First-principles data

1. alpha-PtO2 (P-3m1), sheet, 1 layer: HSE03 ionization potential (IP) 8.2 eV
2. In₂GaP₂As (010) (Imm2), film thickness 6.1 Å: PBEsol ionization potential (IP) 4.9 eV
3. wurtzite ZnS (101̄0) (P6₃mc), film thickness 6.7 Å: PBEsol ionization potential (IP) 6.1 eV; vs experimental value: ZnS (phase not stated): ionisation energy 7.5 eV (photothreshold)
4. ordered Sn₀.₅Ge₀.₅O₂ (010) (Cmmm), film thickness 9.8 Å: r²SCAN ionization potential (IP) 7.5 eV
5. SnBiSbTe4 (R3m), sheet, 2 layers: HSEsol (remark: doubtful) ionization potential (IP) 5.2 eV
6. K₂HgO₂ (100) (I4/mmm), film thickness 5.8 Å: PBE+D3(BJ) ionization potential (IP) 3.0 eV
7. LuN (Fm-3m), (001) surface, 14.1 Å film: PBE ionization potential (IP) 3.3 eV
8. β-Si₃N₄ (0001) (P6₃/m), film thickness 5.9 Å: PBE ionization potential (IP) 6.1 eV
9. delafossite CuInO₂ (112̄0), film thickness 6.7 Å: PBE ionization potential (IP) 4.7 eV
10. Li₃Cl₂I (110) (I4/mmm), film thickness 8.2 Å: PBE0@PBE ionization potential (IP) 7.6 eV
11. AgCuIn₂S₄ (100) (I4̄), film thickness 5.6 Å: HSE06 ionization potential (IP) 5.7 eV
12. Li₂TaSbO₆ (112̄0) (R3̄), film thickness 5.2 Å: PBEsol ionization potential (IP) 6.7 eV
13. WS₂ (P6₃/mmc), 2D sheet, layer count 3: LDA ionization potential (IP) 5.4 eV; vs experimental value: WS2 (R3m): ionisation energy 5.74 eV (film, 1 layer)
14. antifluorite Mg₂Sn (110) (Fm3̄m), film thickness 4.8 Å: PBEsol ionization potential (IP) 3.8 eV
15. NaLaTe2 (R-3m), (10-10) surface, 5.3 Å film: PBEsol ionization potential (IP) 4.5 eV
16. ordered HgSe₀.₄Te₀.₆ (112̄0) (R3m), film thickness 6.8 Å: PBEsol ionization potential (IP) 5.0 eV
17. GaSe, 2D sheet: PBEsol ionization potential (IP) 5.9 eV
18. ordered W₀.₅Mo₀.₅Te₂ (C2/m), 2D sheet, layer count 3: PBE ionization potential (IP) 4.6 eV
19. ordered AlP₀.₅As₀.₅ (112̄0) (R3m), film thickness 9.9 Å: r²SCAN+D4 ionization potential (IP) 5.8 eV
20. MnCrAl₂O₄Cl₄ (Fmm2), 2D sheet, layer count 1: rVV10 (remark: doubtful) ionization potential (IP) 6.2 eV
21. InGa₂Al₃Te₆, 2D sheet: PBEsol+D3 (remark: doubtful) ionization potential (IP) 5.2 eV
22. PbCdSeTe (112̄0) (R3m), film thickness 4.2 Å: LDA ionization potential (IP) 5.2 eV
23. PtS₂ (P3̄m1), 2D sheet, layer count 4: LDA ionization potential (IP) 5.3 eV
24. Hf₂N₂S (112̄0) (P6₃/mmc), film thickness 7.1 Å: revPBE ionization potential (IP) 5.9 eV
25. K2PtC2 (P-3m1), (11-20) surface, 7.6 Å film: PBEsol ionization potential (IP) 2.8 eV
26. ε-In₂S₃ (101̄1), film thickness 11.0 Å: WC ionization potential (IP) 6.3 eV
27. α-SnO (P4/nmm), sheet, 2 layers: PBE+D3(BJ) ionization potential (IP) 4.5 eV; vs experimental value: SnO (P4/nmm): ionisation energy 4.65 eV (film, p-type, measured in air, photoelectron spectroscopy in air)
28. YScInN₃ (112̄0) (P3m1), film thickness 10.0 Å: PBEsol ionization potential (IP) 3.7 eV
29. MgGeN2 (P3m1), (11-20) surface, 6.4 Å film: PBE0@PBE ionization potential (IP) 6.3 eV
30. ordered AlAs₀.₈Sb₀.₂ (112̄0) (R3m), film thickness 8.2 Å: revPBE+D3(BJ) ionization potential (IP) 5.2 eV
31. monoclinic ZrO₂ (010), film thickness 10.5 Å: LDA ionization potential (IP) 4.0 eV
32. Ga₃PAs₂ (010) (Imm2), film thickness 12.0 Å: PBE ionization potential (IP) 5.0 eV